Computed values

A sheet of C (R-3m) (2 layers) was studied in r²SCAN+rVV10 (remark: doubtful), where its vacuum work function equals 4.3 eV. Experiment gives C (P63/mmc) a work function of 4.8 eV (film, 7 layers, Kelvin probe force microscopy in ultra-high vacuum).